Simulation summary

Cu3Au-type Cu<sub>3</sub>Pt was studied in EAM (force field), where its v<sub>L</sub> (polycrystal) equals 4.134 km/s, its speed of sound (shear waves, polycrystal) equals 1.952 km/s and its Debye temperature from elastic constants equals 287.2 K.
orthorhombic ZrAg<sub>2</sub>SrSe<sub>4</sub> [Cmm2, orthorhombic] was studied in HSE06 hybrid DFT, where its calculated energy band gap equals 1.84 eV.
SrCa2Pd3O6 [Cmmm] was studied in DFT (PBE), where its ΔE<sub>f</sub> equals -1.59 eV/atom.
orthorhombic NbTaO<sub>5</sub> [Pmn2<sub>1</sub>, orthorhombic] (uniaxial strain ε = +3% along [001]) was studied in PET-MAD-S 1.6 (machine-learned potential), where its elastic strain energy equals 8.030 meV/atom and its uniaxial stress (tension positive) equals 6.075 GPa.
As measured, unstrained AgO4I (I41/a) has a volume of 14.51 Å³/atom (diffraction). tetragonal AgO<sub>4</sub>I [I-42m, tetragonal] (biaxially strained by -1% in the (001) plane) was studied in vdW-DF, where its volume per atom equals 17.6 Å³/atom.
CaCd3Zn2O6 [P3m1] was studied in MACE-MPA-0 (machine-learned potential), where its wavenumber of the lowest-lying optical phonon at the Brillouin zone centre (negative if imaginary) equals 15.93 cm-1.
monoclinic In<sub>3</sub>GaSc<sub>2</sub>N<sub>6</sub> [Cm, monoclinic] was studied in PET-MAD-S 1.6+D3(BJ) (machine-learned potential) (remark: without LO-TO splitting), where its highest Γ-point phonon frequency equals 646 cm-1.
Within PBE+D3(BJ), hexagonal GaInSe<sub>2</sub> [P-6m2, hexagonal] is found to have a conduction-band effective mass of 0.08 mₑ.